orthorhombic ordered Si$_{0.5}$Ge$_{0.5}$ (Pmma, No. 51), -3% biaxial strain parallel to (100) by GFN1-xTB (tight binding) -> min. optical phonon freq. at Γ (imag. as negative) 75.79 cm⁻¹
Mo2Se3Te (P3m1), -0.8% biaxial strain in the (0001) plane by PBE+D3(BJ) -> min. optical phonon freq. at Γ (imag. as negative) 31.19 cm⁻¹
hexagonal PtRu$_9$ (P$\bar{6}$m2, No. 187) by DFT-PBEsol -> min. optical phonon freq. at Γ (imag. as negative) 51.42 cm⁻¹
S$_4$VW, freestanding sheet by DFT-PBE -> min. optical phonon freq. at Γ (imag. as negative) 145.6 cm⁻¹
Au2AgSn (Amm2) by DFT-PBEsol -> min. optical phonon freq. at Γ (imag. as negative) 44.26 cm⁻¹
cubic spinel trigermanium tetranitride by DFT-PBEsol -> min. optical phonon freq. at Γ (imag. as negative) 150.2 cm⁻¹, ⟨ε$_∞$⟩ 6.861, direction-averaged n(0) 2.619, birefringence n$_∥$ − n$_⊥$ relative to the optic axis 0.000 [experiment: refractive index = 2.4 (Brillouin scattering combined with laser ultrasonics)]
tetragonal AgAlNiPt (P4mm, No. 99) by SevenNet-l3i5 (machine-learned potential) (remark: doubtful: it relaxed to a cell whose proportions differ from the given one's by over 8%) -> min. optical phonon freq. at Γ (imag. as negative) 78.97 cm⁻¹
BeS (P63/mmc) by DFT-PBEsol -> min. optical phonon freq. at Γ (imag. as negative) -171.0 cm⁻¹, ⟨ε$_∞$⟩ 9.307, direction-averaged n(0) 3.051, birefringence n$_∥$ − n$_⊥$ relative to the optic axis 0.149
tetragonal CuMg$_2$O$_4$Zn (P4mm, No. 99) by MACE-MPA-0 (machine-learned potential) -> min. optical phonon freq. at Γ (imag. as negative) 106.9 cm⁻¹
Ru (elemental ruthenium), -2.4% (10$\bar{1}$0) biaxial strain, out-of-plane dimension fixed by PW91 -> min. optical phonon freq. at Γ (imag. as negative) 205.3 cm⁻¹
orthorhombic CaO$_6$SnTi$_2$ (Amm2, No. 38) by DFT-PBE -> min. optical phonon freq. at Γ (imag. as negative) 105.2 cm⁻¹, ⟨ε$_∞$⟩ 5.439, direction-averaged n(0) 2.332
rhombohedral Al$_5$As$_5$B$_2$Sb$_2$ (R3m, No. 160) by DFT-PBEsol -> min. optical phonon freq. at Γ (imag. as negative) 37.06 cm⁻¹